First-principles data

AgCu4NiIn2 (Pm) by LDA -> mean atomic volume 13.8 Å³ per atom
Na4Ba2SrCaBi4 (C2/m) by HSE06 -> mean atomic volume 34.1 Å³ per atom
CdPO2F (P21/m, monoclinic) by rev-vdW-DF2 -> mean atomic volume 14.3 Å³ per atom
ZrNbCu2Sn4 (Cm, monoclinic), at 8 GPa by PBEsol -> mean atomic volume 17.8 Å³ per atom
Pb8SiC7 (P3m1, trigonal), at 2 GPa by r2SCAN+rVV10 -> mean atomic volume 18.8 Å³ per atom
In4BNP4 (R3m, rhombohedral), -3.6% strain applied along the [0001] axis by PET-OMat-S+D3(BJ) (machine-learned potential) -> mean atomic volume 20.2 Å³ per atom
Bi3S3O2 (I4/mmm, tetragonal), at 3 GPa by rev-vdW-DF2 -> mean atomic volume 20.0 Å³ per atom [experiment: Bi3S3O2 (I4/mmm) at ambient pressure: volume 20.31 Å³/atom (diffraction)]
MnFeNi4Ga2 (P4/mmm), +2% uniaxial strain along [001] by HISS (remark: doubtful: it relaxed to a cell whose proportions differ from the given one's by over 8%) -> mean atomic volume 12.2 Å³ per atom
Ir3NiSi2 (P-4m2, tetragonal) by PBEsol -> mean atomic volume 14.1 Å³ per atom
MgPtO3 (P6322) by HSE06 -> mean atomic volume 11.4 Å³ per atom
W2C (P-31m, trigonal), +0.8% strain applied along the [0001] axis by PET-OMat-S (machine-learned potential) -> mean atomic volume 12.7 Å³ per atom
In6GaN7 (R3, rhombohedral), -1.2% strain applied along the [1-100] axis by r2SCAN -> mean atomic volume 14.9 Å³ per atom